{"formula": "MgHgSn2As4", "sg": "I-4", "case": "In substituting for Sn (site 1 of 2), 1 in 8", "xc": "HSE06", "theoretical max. energy gap near E_F [eV]": 0.425, "theoretical electronic gap between occupied and empty levels [eV]": 0.000}
{"formula": "ordered In0.8Ga0.2P0.8As0.2", "sg": "I-4m2", "xc": "GGA-PBEsol", "theoretical max. energy gap near E_F [eV]": 0.427, "theoretical electronic gap between occupied and empty levels [eV]": 0.427}
{"formula": "AgGeAsO5", "sg": "C2/c", "case": "neutral As-on-Ge antisite defect (As_Ge), 32-atom cell", "xc": "r²SCAN", "theoretical max. energy gap near E_F [eV]": 1.071, "theoretical electronic gap between occupied and empty levels [eV]": 0.000}
{"formula": "Ga2Al10SiAs5Sb6", "sg": "P3m1", "case": "middle pair", "xc": "r²SCAN", "theoretical max. energy gap near E_F [eV]": 0.870, "theoretical electronic gap between occupied and empty levels [eV]": 0.000}
{"formula": "ordered Cd0.75Zn0.25Se0.5Te0.5", "sg": "R3m", "xc": "r²SCAN", "theoretical max. energy gap near E_F [eV]": 0.694, "theoretical electronic gap between occupied and empty levels [eV]": 0.694}
{"formula": "FrAu3Se2", "sg": "P-3m1", "case": "I substituting for Se, 1 in 12", "xc": "GGA-PBEsol", "theoretical max. energy gap near E_F [eV]": 1.036, "theoretical electronic gap between occupied and empty levels [eV]": 0.000}
{"formula": "ordered Mg0.2Zn0.8O", "sg": "Immm", "case": "Cd atom occupying a Zn lattice site (Cd_Zn) (site 1 of 2), 1 in 20", "xc": "evGW0@r²SCAN", "theoretical max. energy gap near E_F [eV]": 3.326, "theoretical electronic gap between occupied and empty levels [eV]": 3.326, "lab value": "Mg0.2Zn0.8O (alloy, wurtzite, P63mc): optical gap = 3.75 eV (film, 300 K, nominal composition, Mg fraction 0.1725 by EDX, Tauc plot of absorption)"}
{"formula": "Ba2AlTaO6 (barium aluminum tantalum oxide)", "sg": "Fm-3m", "case": "Ir atom occupying a Ta lattice site (Ir_Ta), 1 in 4", "xc": "HSE06", "theoretical max. energy gap near E_F [eV]": 2.387, "theoretical electronic gap between occupied and empty levels [eV]": 1.371, "net magnetic moment of the simulation cell (spin only) [μB]": 2, "maximum site-projected spin moment [μB]": 1.155}
{"formula": "ordered Sc0.625Al0.375N", "sg": "P2/m", "case": "P atom occupying a N lattice site (P_N) (site 2 of 4), 1 in 16", "xc": "HSE06", "theoretical max. energy gap near E_F [eV]": 0.754, "theoretical electronic gap between occupied and empty levels [eV]": 0.754}
{"formula": "Sc3In3Ga2N8", "sg": "Cm", "case": "neutral Ga-on-In antisite (site 3 of 3), 48-atom cell", "xc": "HSE06", "theoretical max. energy gap near E_F [eV]": 2.391, "theoretical electronic gap between occupied and empty levels [eV]": 2.391}
{"formula": "Bi2Se3O10", "sg": "C2/c", "case": "P substituting for Bi, 1 in 4", "xc": "HSE12", "theoretical max. energy gap near E_F [eV]": 5.087, "theoretical electronic gap between occupied and empty levels [eV]": 5.087}
{"formula": "InNbO4", "sg": "P2/c", "case": "Fe substituting for In, 1 in 4", "xc": "r²SCAN50", "theoretical max. energy gap near E_F [eV]": 7.892, "theoretical electronic gap between occupied and empty levels [eV]": 7.892, "net magnetic moment of the simulation cell (spin only) [μB]": 5, "maximum site-projected spin moment [μB]": 4.457}
{"formula": "MgAg2SiTe4", "sg": "I-42m", "case": "Zn substituting for Ag, 1 in 8", "xc": "r²SCAN", "theoretical max. energy gap near E_F [eV]": 0.835, "theoretical electronic gap between occupied and empty levels [eV]": 0.000}
{"formula": "Ga3Al4P6As", "sg": "Cm", "case": "neutral P-on-Ga antisite defect (P_Ga) (site 2 of 3), 28-atom cell", "xc": "HSE06", "theoretical max. energy gap near E_F [eV]": 1.081, "theoretical electronic gap between occupied and empty levels [eV]": 0.278}
{"formula": "ordered MoS1.75Te0.25", "sg": "P3m1", "case": "neutral missing S atom (v_S) (site 3 of 7), 36-atom cell", "xc": "HSE12", "theoretical max. energy gap near E_F [eV]": 0.402, "theoretical electronic gap between occupied and empty levels [eV]": 0.402}
{"formula": "cubic MgO2", "case": "B atom occupying an O lattice site (B_O), 3.12% B", "xc": "PBEsol+D3(BJ)", "theoretical max. energy gap near E_F [eV]": 1.974, "theoretical electronic gap between occupied and empty levels [eV]": 0.000, "lab value": "MgO2 (Pa-3): optical gap = 4.41 eV (nanostructure, UV-Vis absorption)"}